Calculated properties

Within GGA-PBEsol, Pd₁₂InSn₂ (No. 87) is found to have a density of states within about 0.4 eV of the Fermi energy of 0.624 states/eV per atom. Within PBEsol+DMFT, Li2MoTe4 (I-42m) (at 2 GPa) is found to have a long-time d-shell moment in the paramagnet (maximum over sites) of 0.083 μ_B and an instantaneous d-shell moment (maximum over sites) of 1.780 μ_B. Within GGA-PBEsol, IrBO3 (R-3c) is found to have a median energy of optical transitions of 5.952 eV. Within DFT-LDA, MgIn₂HfN₄ (No. 10) is found to have a calculated lowest direct band-gap energy E_dir of 1.960 eV. Li2FeAlO4 (Pmn21) was studied in GGA-PBEsol, where its lattice parameter a equals 6.174 angstrom, its lattice constant b equals 5.480 angstrom, its c-axis lattice parameter equals 4.953 angstrom, its calculated density equals 3.185 g/cc and its mean nearest-neighbour distance equals 1.836 angstrom. C₁₅H₂₆O₃S (No. 1) (at a pressure of 1.5 GPa) was studied in rVV10, where its V/N equals 7.3 Å3/atom. Experiment gives C15H26O3S (P1) at ambient pressure a volume of 8.56 Å³/atom (293 K, diffraction). C₂₂H₁₈O₂ (No. 2) (at a pressure of 1 GPa) was studied in rVV10, where its lattice parameter a equals 7.955 angstrom, its lattice constant b equals 9.235 angstrom, its c-axis lattice parameter equals 10.21 angstrom, its calculated density equals 1.470 g/cc, its mean nearest-neighbour distance equals 1.147 angstrom and its d_min(C–first shell) equals 1.085 angstrom. Experimentally, C22H18O2 (P-1) has a = 8.128, b = 9.465, c = 10.758 Å (single crystal, 100 K, single-crystal X-ray diffraction, on the paper's own axes). Within GGA-PBEsol, Ba₂FePbN₆ (No. 123) is found to have a total magnetic moment per atom of 0.34 μB/atom. MgHg2STe2 (Cm) was studied in RS-DDH, where its calculated energy gap equals 0.78 eV. AuBi (P63/mmc) was studied in optB88-vdW (remark: doubtful), where its Fermi velocity averaged over the Fermi surface equals 9.263 10⁵ m/s. Within HSE06+D3(BJ), 1T-NbS₂ (uniaxially strained by -1% along [0001]) is found to have a calculated energy gap of 0.00 eV. Experiment gives unstrained NbS2 (P63/mmc) a band gap of 0 eV (a metal, no gap). Within r2SCAN meta-GGA, Na2Ge4O9 (Pca21) is found to have an enthalpy of formation of -1.85 eV atom⁻¹. Ru₇Pt (No. 42) (uniaxially strained by -2% along [010]) was studied in GFN1-xTB (tight binding), where its V/N equals 14.4 Å3/atom. Within SCAN0, RbCrSe₂ (No. 15) is found to have a total magnetic moment per atom of 0.00 μB/atom. Within WC, chalcopyrite CuGaSe₂ (remark: doubtful: the gap is so narrow that the bands may be crossed or inverted) is found to have a calculated energy gap of 0.05 eV. As measured, it has a band gap of 1.68 eV (chalcopyrite). SrCu2S2 (I4/mmm) was studied in PET-OMAD-S (machine-learned potential), where its enthalpy of formation equals -0.97 eV atom⁻¹. Within GGA-PBEsol, V6RuCo (Pm-3) (-0.5% uniaxial strain along [001]) is found to have a V/N of 12.6 Å3/atom. Within rMS-RPBEl, RuH₃ (No. 221) (with the lattice vectors of FeH₃) is found to have a density of states within about 0.2 eV of the Fermi energy of 0.240 states/eV per atom and a Fermi velocity averaged over the Fermi surface of 7.780 10⁵ m/s. Within SevenNet-l3i5 (machine-learned potential), CaMn2O5 (Pmmn) (remark: not the ground state; doubtful) is found to have a V/N of 10.9 Å3/atom. Within GW (G0W0 from HSE06), ScBiO₄ (No. 65) (+1% biaxial (010) strain at constant perpendicular cell length) is found to have a calculated energy gap of 2.17 eV. Within HISS+SOC, Mg₃NbAu₄ (No. 123) (+2% biaxial (001) strain at constant perpendicular cell length) is found to have a density of states within about 0.2 eV of the Fermi energy of 0.353 states/eV per atom. Ba₂NbIrO₆ (No. 225) was studied in GGA-PBEsol, where its lattice parameter a equals 8.068 angstrom, its calculated density equals 8.294 g/cc and its mean nearest-neighbour distance equals 2.168 angstrom. Within WC, Na₃LuCl₆ (No. 148) is found to have a bulk elastic modulus of 21 GPa. SnMg7S6Se2 (P3m1) was studied in HSE06 hybrid DFT, where its calculated lowest direct band-gap energy E_dir equals 2.065 eV and its hole effective mass (harmonic mean over directions) equals 3.563 m₀.